Ga₂Sr₂O₅ (space group Pbca, orthorhombic) by HSE06 hybrid DFT → calculated band gap Eg 4.8 eV
β-AlGaO₃ by HSE06 hybrid DFT → calculated band gap Eg 5.2 eV; vs observed: AlGaO3 (alloy, R-3c): band gap = 6.45 eV (film, XPS energy-loss onset)